CaCd₂P₂ (P3̄m1) (at a pressure of 6 GPa) was studied in DFT (PBE), where its cell volume per atom equals 20.8 Å³ per atom. When CaCd2P2 (P-3m1) at ambient pressure is measured, the volume is 22.28 Å³/atom (diffraction).